First-principles data

Crystal, Symmetry, System, measured, Theory, Remark, Result
CuF2, -, sheet, -, DFT-PBE, doubtful, a-axis lattice constant 3.540 Å
Ag2As2S3Te3, Cm, -0.5% biaxial strain parallel to (001), -, DFT-PBE, -, a-axis lattice constant 10.87 Å; unit-cell edge length b 8.226 Å; c 8.489 Å; mass density 4.598 g/cm^3; average distance from each atom to its closest neighbor 2.478 Å; minimum first-shell distance around Ag 2.576 Å
Ni3Au2Cd3, Pmmm, +0.8% biaxial strain in the (001) plane, -, DFT-PBE, -, a-axis lattice constant 3.933 Å; unit-cell edge length b 4.076 Å; c 8.051 Å; mass density 11.68 g/cm^3; average distance from each atom to its closest neighbor 2.754 Å; minimum first-shell distance around Ni 2.719 Å
triiron aluminide, Fm-3m, under 10 GPa, "Fe3Al (BiF3 type (D03), Fm-3m) at ambient pressure: a = 5.792 Å; Fe3Al (DO3, Fm-3m) at ambient pressure: density = 6720 kg/m³ (nominal Fe3Al, alloy listed with about 2.5 wt% Cr and 1 wt% Nb)", DFT-PBEsol, -, a-axis lattice constant 5.568 Å; mass density 7.486 g/cm^3; average distance from each atom to its closest neighbor 2.411 Å; minimum first-shell distance around Al 2.411 Å; first-shell Al bond distance (max.) 2.411 Å; volumetric change -4.890 %
Na2CoAlF7, Imma, -, -, PBE+U, -, a-axis lattice constant 7.171 Å; unit-cell edge length b 10.28 Å; c 7.464 Å
SnGe7, Amm2, -1% uniaxial strain along [100], -, DFT-PBEsol, -, a-axis lattice constant 4.058 Å; unit-cell edge length b 8.207 Å; c 11.65 Å; mass density 5.367 g/cm^3; average distance from each atom to its closest neighbor 2.481 Å; minimum first-shell distance around Sn 2.571 Å
Zr3GeO8, I-42m, +0.8% biaxial strain in the (001) plane, "unstrained Zr3GeO8 (I-42m): a = 5.005, c = 10.452 Å (diffraction)", DFT-PBEsol, -, a-axis lattice constant 5.043 Å; c 10.37 Å; mass density 5.971 g/cm^3; average distance from each atom to its closest neighbor 1.953 Å; minimum first-shell distance around O 1.790 Å; first-shell O bond distance (max.) 2.163 Å
GdRhAg12, Fm-3c, -, -, PBE+U, -, a-axis lattice constant 13.01 Å
PbSnSTe, C2/m, -, -, DFT-PBE, -, a-axis lattice constant 14.52 Å; unit-cell edge length b 4.390 Å; c 7.612 Å; mass density 6.750 g/cm^3; average distance from each atom to its closest neighbor 3.015 Å; lattice parameter β (conventional cell) 100.1 deg
Zn4S2SeTe, P3m1, -, -, DFT-PBEsol, -, a-axis lattice constant 3.962 Å; c 13.00 Å; mass density 5.001 g/cm^3; average distance from each atom to its closest neighbor 2.374 Å
TaNb2N3, P-62m, -, -, DFT-PBE, -, a-axis lattice constant 5.158 Å; c 5.585 Å; mass density 10.55 g/cm^3; average distance from each atom to its closest neighbor 2.208 Å
hexagonal rhenium diboride, -, under 2 GPa, "ReB2 (hexagonal, P63/mmc) at ambient pressure: a = 2.9, c = 7.478 Å (powder), density = 12.68 g/cm³ (theoretical density)", DFT-r2SCAN, -, a-axis lattice constant 2.901 Å; c 7.462 Å; mass density 12.69 g/cm^3; average distance from each atom to its closest neighbor 1.955 Å; minimum first-shell distance around Re 2.223 Å; first-shell Re bond distance (max.) 2.254 Å
BaSrZr2O6, Fm-3m, +1.6% biaxial strain parallel to (111), -, DFT-PBEsol, -, a-axis lattice constant 8.381 Å; mass density 5.682 g/cm^3; average distance from each atom to its closest neighbor 2.263 Å; minimum first-shell distance around Ba 2.935 Å; first-shell Ba bond distance (max.) 2.991 Å; lattice strain perpendicular to the (111) planes -1.233 %
ErDy2Co13B2, P6/mmm, -, -, DFT-PBE, -, a-axis lattice constant 4.959 Å; c 10.76 Å
GeSi5C5Sn, Pm, -1% biaxial strain parallel to (001), -, DFT-PBEsol, -, a-axis lattice constant 5.690 Å; unit-cell edge length b 3.110 Å; c 8.302 Å; mass density 4.431 g/cm^3; average distance from each atom to its closest neighbor 1.950 Å; minimum first-shell distance around Ge 2.212 Å
LaNi2P2, I4/mmm, -, "a = 4.007, c = 9.632 Å (diffraction)", DFT-PBE, -, a-axis lattice constant 4.010 Å; c 9.653 Å; mass density 6.809 g/cm^3; average distance from each atom to its closest neighbor 2.470 Å
ZrNb3, Cmmm, -, -, DFT-PBEsol, -, a-axis lattice constant 3.298 Å; unit-cell edge length b 4.778 Å; c 9.376 Å; mass density 8.316 g/cm^3; average distance from each atom to its closest neighbor 2.794 Å; minimum first-shell distance around Zr 2.903 Å
cubic ZrO2, Fm-3m, -, "a = 5.08 Å (fluorite), density = 5.9 g/cm³ (cubic, stabilised with CaO)", DFT-r2SCAN, -, a-axis lattice constant 5.089 Å; mass density 6.209 g/cm^3; average distance from each atom to its closest neighbor 2.204 Å; smallest separation between any zirconium atom and another atom 2.204 Å
Y3Sb3V2O14, C2, -, -, PBE+U, -, a-axis lattice constant 12.43 Å; unit-cell edge length b 7.430 Å; c 7.253 Å; lattice parameter β (conventional cell) 123.2 deg
ordered Mg0.25Zn0.75O, P3m1, -, -, DFT-PBEsol, -, a-axis lattice constant 3.250 Å; c 20.75 Å; mass density 4.977 g/cm^3; average distance from each atom to its closest neighbor 1.973 Å; minimum first-shell distance around Mg 1.960 Å; first-shell Mg bond distance (max.) 1.984 Å
PbSnHf2O6, P4/mmm, -, -, DFT-PBEsol, -, a-axis lattice constant 4.101 Å; c 8.201 Å; mass density 9.378 g/cm^3; average distance from each atom to its closest neighbor 2.218 Å; minimum first-shell distance around Sn 2.893 Å; first-shell Sn bond distance (max.) 2.900 Å
BiVS4, P-6m2, under uniaxial strain of +2.4% in the [1-100] direction, -, PBE+D3(BJ), -, a-axis lattice constant 3.474 Å; c 11.66 Å; mass density 5.362 g/cm^3; average distance from each atom to its closest neighbor 2.566 Å; minimum first-shell distance around S 2.420 Å; first-shell S bond distance (max.) 2.721 Å
TiWAl, P-6m2, -, -, DFT-PBEsol, -, a-axis lattice constant 4.495 Å; c 2.664 Å; mass density 9.215 g/cm^3; average distance from each atom to its closest neighbor 2.618 Å
AuO2F6, P-1, -, "a = 4.935, b = 4.98, c = 5.013 Å (single crystal, 151 K, single-crystal X-ray diffraction, on the paper's own axes)", r2SCAN+D3(BJ), -, a-axis lattice constant 4.721 Å; mass density 5.053 g/cm^3; average distance from each atom to its closest neighbor 1.751 Å